{"formula": "Pt4Zn3Ga3", "sg": "P2/m", "xc": "GGA-PBE", "volume [Å^3/atom]": 16.7}
{"formula": "1T-HfS2", "sg": "P-3m1", "case": "+1.12% shear strain between [1-100] and [0001]", "experimental value": "HfS2 (P-3m1): band gap = 1.96 eV (n-type)", "xc": "GW (G₀W₀@PBE)", "calculated band gap E_g [eV]": 1.78}
{"formula": "MgCd2ZnSe4", "sg": "Amm2", "xc": "r²SCAN", "length of lattice vector a [Å]": 4.213, "lattice constant b [Å]": 8.439, "c [Å]": 11.96, "calculated density [g/cm3]": 4.925, "average nearest-neighbor distance ⟨d_NN⟩ [Å]": 2.535}
{"formula": "CdZn5STe5", "sg": "P3m1", "xc": "Stillinger-Weber (force field)", "volume [Å^3/atom]": 27.6}
{"formula": "Ga2Al4PAs5", "sg": "Cm", "xc": "MACE-MPA-0 (machine-learned potential)", "B_0 [GPa]": 80}
{"formula": "GeSi2", "sg": "Imma", "case": "P = 4.5 GPa", "xc": "DFT-LDA", "remark": "without LO-TO splitting", "highest-frequency Γ mode without LO–TO splitting [cm⁻¹]": 532}
{"formula": "4H hexagonal Ag", "case": "ε_biax = +2.4% in the (0001) plane", "xc": "DFT-LDA", "DOS near E_F (about ±0.2 eV) [states/eV per atom]": 0.274, "average Fermi velocity [10⁵ m/s]": 13.43}
{"formula": "MnNi3", "sg": "Pm-3m", "case": "constrained to the MnPt3 lattice", "experimental value": "unstrained MnNi3 (alloy, Pm-3m): ordered moment = 3.2 μB (for Mn, Neutron diffraction)", "xc": "optB88-vdW", "DOS near E_F (about ±0.2 eV) [states/eV per atom]": 1.144, "average Fermi velocity [10⁵ m/s]": 2.652, "electron spin polarization in an energy window around E_F [%]": -62.77, "maximum site-projected spin moment [Bohr magnetons]": 3.888}